DFT results

Calculations on TaCl3 (tantalum(III) chloride) (C2/m) with r2SCAN meta-GGA yield a ΔEf of -1.4 eV/atom. In experiments on TaCl3 (phase not stated), the formation enthalpy is -130.5 kcal/mol (298 K).
Calculations on sillenite-type bismuth silicon oxide with optB88-vdW yield a ΔEf of -1.5 eV/atom.
With RPBE, we obtain for chalcopyrite CGSe an elastic constant C33 of 75.8 GPa, an elastic constant C44 of 37.0 GPa and an elastic constant C66 of 37.1 GPa.
Calculations on wolframite indium orthotantalate with GGA-PBE yield a ΔEf of -2.3 eV/atom.
Calculations on TaCl4 (tantalum(IV) chloride) (C2/m) with PBE0 yield a ΔEf of -1.5 eV/atom. In the lab, it shows a formation enthalpy of -705 kJ/mol (monoclinic, 298 K).
With revPBE, we obtain for hcp Tm (P63/mmc) an elastic constant C33 of 86.6 GPa, an elastic constant C44 of 28.4 GPa and an elastic constant C66 of 28.4 GPa. Experimentally, it has a C33 of 81.5 GPa (ultrasonic velocities at room temperature) and a C44 of 28.2 GPa (ultrasonic velocities at room temperature).
Calculations on NaCl-type ytterbium(III) phosphide with BEEF-vdW yield a ΔEf of -1.1 eV/atom.
With BLYP, we obtain for Mo (Im-3m) a shear modulus of a randomly oriented polycrystal of 100 GPa, an isotropic Young's modulus of 264 GPa, a polycrystalline Poisson's ratio ν of 0.313, an elastic constant C11 of 416 GPa, an elastic constant C12 of 146 GPa and an elastic constant C13 of 146 GPa. In experiments on it, the shear modulus is 125.6 GPa (bcc, polycrystal, 293 K), the Young's modulus is 324 GPa (bcc, 298 K), the Poisson's ratio is 0.32 (bcc, 298 K), the C11 is 463.7 GPa (bcc, 298 K) and the C12 is 176 GPa (single crystal, 293 K, ultrasonic).
With B3LYP, we obtain for MoPt2-type VPt2 (Immm) a lattice parameter a of 2.787 angstrom, a b of 3.871 angstrom and a cell length c of 8.595 angstrom. In experiments on it, a = 2.724, b = 8.302 Å (X-ray powder diffraction, on the paper's own axes).
With BLYP, we obtain for BaMgF4 (barium magnesium tetrafluoride) (Cmc2_1) an electronic contribution to the dielectric constant of 2.22.
With GGA-PBE, we obtain for cubic strontium titanium trioxide (remark: of the electrons alone, at long wavelengths) an index of refraction of 2.51 and a refractive index anisotropy (Δn) of 0.000. Measurements on it find a refractive index of 2.38 (cubic perovskite, at 633 nm, 298 K). Measurements on SrTiO3 (phase not stated) find a size of the birefringence of 0.0024 (single crystal, fully 18O-substituted, approximate low-temperature maximum, under 1.40 kV/cm along [110], rotating analyzer).
Calculations on Na2Te (Fm-3m) with GGA-PBEsol yield a lattice parameter a of 7.247 angstrom. As measured, it has a = 7.31 Å (fluorite, X-ray diffraction).
With AM05, we obtain for CrSb2 (Pnnm) a theoretical bandgap energy of 0.0 eV. As measured, CrSb2 (Pnnm) has a band gap of 0.07 eV (marcasite).
With PBEsol-1/2, we obtain for B1 sodium fluoride (r2SCAN-optimized structure) a theoretical bandgap energy of 10.2 eV. Experimentally, it has a band gap of 11.0 eV.
With r²SCAN, harmonic, we obtain for covellite CuS (P63/mmc) (remark: the same as without the splitting, since it is a metal in r²SCAN) a highest Γ phonon frequency (with NAC) of 451 cm⁻¹.
Calculations on X2-yttrium oxyorthosilicate (C2/c) (r2SCAN-optimized structure) with GGA-PBEsol (remark: on the structure from r²SCAN) yield an electronic contribution to the dielectric constant of 3.55. Experiment gives Y2SiO5 (C2/c) an electronic permittivity of 3.12 (middle principal value, infrared generalized ellipsometry).
With GGA-PBE, we obtain for LuIr2 (Fd-3m) a lattice parameter a of 7.514 angstrom. Experiment gives it a = 7.453 Å (diffraction).
Calculations on 1T-VSe2 (P-3m1) with GGA-PBE yield a ΔEf of -0.7 eV/atom.
Calculations on CeRh3 (Pm-3m) with revPBE yield a ΔEf of -0.6 eV/atom.
With r2SCAN meta-GGA, we obtain for rock-salt burnt lime a theoretical bandgap energy of 4.2 eV. When it is measured, the band gap is 6.9 eV (direct, optical).
With r²SCAN+U, we obtain for LiCrGe2O6 (P21/c) a cell volume per atom of 11 A^3/atom. Experimentally, LiCrGe2O6 (P21/c) has a volume of 10.79 Å³/atom (295 K, diffraction).
Calculations on NbCo3 (P63mc) with DFT-LDA yield a cell volume per atom of 12 A^3/atom.
With BLYP, we obtain for 1T-chromium ditelluride a spin moment of chromium of 2.79 Bohr magnetons.
With LAK, we obtain for YGa (Cmcm) a cell volume per atom of 25 A^3/atom. Measurements on it find a volume of 23.79 Å³/atom (diffraction).
Calculations on EuPO4 (P21/c) with revPBE+D3 yield a magnetic moment of 1.0 μB/atom.
Calculations on Mo2C (Pbcn) with rev-vdW-DF2 yield a ΔEf of -0.2 eV/atom. In the lab, it shows a formation enthalpy of -52.3 kJ/mol (orthorhombic, 298 K).
With PBE0, we obtain for Ruddlesden-Popper distrontium titanate (I4/mmm) (r2SCAN-optimized structure) a theoretical bandgap energy of 4.3 eV. In the lab, it shows an optical gap of 3.46 eV (from a Tauc plot for an indirect gap, at an unstated temperature, by diffuse reflectance, on a powder).
Calculations on CuAl2O4 (Fd-3m) with r²SCAN+rVV10 yield a spin moment of copper of 0.69 Bohr magnetons.
Calculations on ZnCr2Se4 (Fd-3m) with optB88-vdW yield a cell volume per atom of 21 A^3/atom.
With DFT-LDA, we obtain for xenotime-type lutetium(III) phosphate a cell volume per atom of 11 A^3/atom. Measurements on it find a volume of 11.44 Å³/atom (298 K, diffraction).
With r²SCAN, corrected for spin-orbit coupling, we obtain for LiIO3 (lithium iodate) (P6_3) a ΔEf of -1.0 eV/atom. When it is measured, the formation enthalpy is -120.31 kcal/mol (298 K).
Calculations on PrB6 (praseodymium hexaboride) (Pm-3m) with MS2 yield a lattice parameter a of 4.121 angstrom. Experiment gives it a = 4.13 Å (cubic, X-ray diffraction).